Computed values

YInAl<sub>2</sub>As<sub>4</sub> (space group P4/mmm, no. 123)
functional: PET-OMAD-S (machine-learned potential)
elastic constant C<sub>44</sub>: 16.90 GPa
Poisson's ratio (Voigt–Reuss–Hill average): 0.312
polycrystalline P-wave velocity: 4.723 km s⁻¹
transverse elastic wave velocity in the polycrystal: 2.470 km s⁻¹
θ<sub>D</sub> from the mean sound velocity: 297.6 K

Ca4SnAs (space group I4mm)
functional: MACE-MPA-0 (machine-learned potential)
elastic constant C<sub>44</sub>: 23.04 GPa
Poisson's ratio (Voigt–Reuss–Hill average): 0.247
polycrystalline P-wave velocity: 4.460 km s⁻¹
transverse elastic wave velocity in the polycrystal: 2.584 km s⁻¹
θ<sub>D</sub> from the mean sound velocity: 273.9 K

face-centered cubic Au
functional: r²SCAN+D3(BJ)
elastic constant C<sub>44</sub>: 31.98 GPa
Poisson's ratio (Voigt–Reuss–Hill average): 0.437
polycrystalline P-wave velocity: 3.220 km s⁻¹
transverse elastic wave velocity in the polycrystal: 1.075 km s⁻¹
θ<sub>D</sub> from the mean sound velocity: 141.0 K
measured: C44 42 GPa (fcc, 298 K), Poisson's ratio 0.42 (fcc, as drawn), longitudinal speed of sound 3316 m/s, or 3.316 km/s, transverse speed of sound 1.19 km/s (polycrystal), Debye temperature 165 K (fcc)

Th2Cu (space group I4/mcm)
functional: PET-OMat-S (machine-learned potential)
elastic constant C<sub>44</sub>: 24.76 GPa
Poisson's ratio (Voigt–Reuss–Hill average): 0.376
polycrystalline P-wave velocity: 2.796 km s⁻¹
transverse elastic wave velocity in the polycrystal: 1.246 km s⁻¹
θ<sub>D</sub> from the mean sound velocity: 141.9 K

PtPd<sub>3</sub>Si<sub>4</sub> (space group R3, no. 146)
functional: MACE-MPA-0 (machine-learned potential)
elastic constant C<sub>44</sub>: 16.49 GPa
Poisson's ratio (Voigt–Reuss–Hill average): 0.443
polycrystalline P-wave velocity: 3.939 km s⁻¹
transverse elastic wave velocity in the polycrystal: 1.256 km s⁻¹
θ<sub>D</sub> from the mean sound velocity: 175.2 K

Ga<sub>2</sub>AlNP<sub>2</sub> (space group P3m1, no. 156)
functional: MACE-MPA-0 (machine-learned potential)
elastic constant C<sub>44</sub>: 35.71 GPa

PdNi<sub>2</sub> (space group I4/mmm, no. 139)
functional: EAM (force field)
elastic constant C<sub>44</sub>: 82.38 GPa
Poisson's ratio (Voigt–Reuss–Hill average): 0.340
polycrystalline P-wave velocity: 4.721 km s⁻¹
transverse elastic wave velocity in the polycrystal: 2.326 km s⁻¹
θ<sub>D</sub> from the mean sound velocity: 336.1 K

CoPt<sub>3</sub>Si<sub>8</sub> (space group R-3m, no. 166)
functional: PET-OMat-S (machine-learned potential)
elastic constant C<sub>44</sub>: 12.65 GPa
Poisson's ratio (Voigt–Reuss–Hill average): 0.424
polycrystalline P-wave velocity: 4.761 km s⁻¹
transverse elastic wave velocity in the polycrystal: 1.733 km s⁻¹
θ<sub>D</sub> from the mean sound velocity: 235.3 K

ordered AlP<sub>0.6</sub>As<sub>0.4</sub> (space group R3m, no. 160)
functional: PET-OMAD-S (machine-learned potential)
elastic constant C<sub>44</sub>: 34.56 GPa
Poisson's ratio (Voigt–Reuss–Hill average): 0.281
empirically estimated Vickers hardness: 5.960 GPa
polycrystalline P-wave velocity: 6.650 km s⁻¹
transverse elastic wave velocity in the polycrystal: 3.670 km s⁻¹
θ<sub>D</sub> from the mean sound velocity: 438.5 K

Co<sub>3</sub>Ni<sub>4</sub>Al<sub>4</sub> (space group P3m1, no. 156)
functional: MACE-MPA-0 (machine-learned potential)
elastic constant C<sub>44</sub>: 44.12 GPa
Poisson's ratio (Voigt–Reuss–Hill average): 0.347
polycrystalline P-wave velocity: 5.999 km s⁻¹
transverse elastic wave velocity in the polycrystal: 2.901 km s⁻¹
θ<sub>D</sub> from the mean sound velocity: 422.2 K

Mo (space group Im-3m, no. 229)
functional: DFT (PBE)
elastic constant C<sub>44</sub>: 102.3 GPa
Poisson's ratio (Voigt–Reuss–Hill average): 0.300
polycrystalline P-wave velocity: 6.426 km s⁻¹
transverse elastic wave velocity in the polycrystal: 3.434 km s⁻¹
θ<sub>D</sub> from the mean sound velocity: 455.6 K
measured: C44 110 GPa (bcc, single crystal, 298 K), Poisson's ratio 0.3 (bcc, 298 K), longitudinal speed of sound 6300 m/s (typical value), transverse speed of sound 3510 m/s, Debye temperature 450 K (compiled low-temperature limit)

AlB2-type ThAl<sub>2</sub>
functional: MACE-MPA-0 (machine-learned potential)
elastic constant C<sub>44</sub>: 78.85 GPa
Poisson's ratio (Voigt–Reuss–Hill average): 0.223
polycrystalline P-wave velocity: 4.979 km s⁻¹
transverse elastic wave velocity in the polycrystal: 2.973 km s⁻¹
θ<sub>D</sub> from the mean sound velocity: 343.1 K

CeTiO<sub>2</sub>S (space group P4/mmm, no. 123)
functional: MACE-MPA-0 (machine-learned potential)
elastic constant C<sub>44</sub>: 18.14 GPa
Poisson's ratio (Voigt–Reuss–Hill average): 0.360

MgZnZr<sub>2</sub>O<sub>6</sub> (space group R3, no. 146)
functional: MACE-MPA-0 (machine-learned potential)
elastic constant C<sub>44</sub>: 62.30 GPa
Poisson's ratio (Voigt–Reuss–Hill average): 0.293
polycrystalline P-wave velocity: 6.709 km s⁻¹
transverse elastic wave velocity in the polycrystal: 3.631 km s⁻¹
θ<sub>D</sub> from the mean sound velocity: 525.7 K

scacchite (MnCl<sub>2</sub>) (space group R-3m, no. 166)
functional: rVV10
remark: not the ground state
elastic constant C<sub>44</sub>: 6.23 GPa
largest local magnetic moment (spin contribution): 4.374 μ_B
Poisson's ratio (Voigt–Reuss–Hill average): 0.301

CdS (space group P63mc), on the lattice of CdSe
functional: Stillinger-Weber (force field)
elastic constant C<sub>44</sub>: 33.65 GPa
Poisson's ratio (Voigt–Reuss–Hill average): 0.181
polycrystalline P-wave velocity: 4.625 km s⁻¹
transverse elastic wave velocity in the polycrystal: 2.885 km s⁻¹
θ<sub>D</sub> from the mean sound velocity: 312.8 K
measured: unstrained CdS (P63mc): transverse speed of sound 1.79 km/s, Debye temperature 215 K (from elastic constants, low-temperature limit, T = 0); unstrained CdS (hexagonal, P63mc): Poisson's ratio 0.38 (293 K, polycrystal average from single-crystal data); unstrained CdS (wurtzite, P63mc): C44 15.04 GPa, longitudinal speed of sound 4.24 km/s